Calculated properties

| Formula | Space group | System | measured | Functional | Remark | V/N [Å³/atom] |
|---|---|---|---|---|---|---|
| Y-Zr-Zn compound YZrZn2 | Fm-3m | - | - | WC | - | 19.5 |
| beryllium zinc selenide (BeZn2Se3) | P3m1 | at 1 GPa | - | r²SCAN | - | 20.6 |
| GeSi7 | Pmm2 | uniaxial strain ε = +2% along [001] | - | r²SCAN | - | 20.6 |
| cesium sodium aluminum hydride (Cs2NaAlH6) | Fm-3m | - | - | PBEsol | - | 15.2 |
| Mg2SCl2 | R-3m | - | - | PET-OMat-S+D3(BJ) (machine-learned potential) | - | 20.1 |
| Ta-W-Ru compound Ta4WRu3 | I4/mmm | - | - | SevenNet-l3i5 (machine-learned potential) | - | 16.3 |
| Zn2Sn2SbP3 | C2 | - | - | r²SCAN | - | 24.6 |
| rock-salt HfN | Fm-3m | uniaxial strain ε = -2.4% along [111] | unstrained HfN (Fm-3m): volume = 11.53 Å³/atom (diffraction) | HSE06 | - | 11.4 |
| SiSn | P-6m2 | +2% isotropic strain within the (0001) plane | - | GFN1-xTB (tight binding) | - | 27.8 |
| MgSb2 | Pna21 | - | - | PBEsol | - | 35.6 |
| C2NbMo3 | P-3m1 | - | - | r²SCAN | - | 12.8 |
| Nb-Hf-Al compound NbHfAl | Imma | - | - | HSE06 | - | 18.9 |
| Ti-Fe-Co-Au compound TiFe2Co2Au | Imm2 | +1% isotropic strain within the (001) plane | - | PBEsol | doubtful | 12.5 |
| indium carbide (In4C3) | R-3m | - | - | MACE-MPA-0 (machine-learned potential) | - | 17.3 |
| CsRb2Au3P2 | R-3m | - | - | SCAN | - | 29.8 |
| cesium bromide (CsBr2) | C2/m | - | - | HSE06 | - | 48.3 |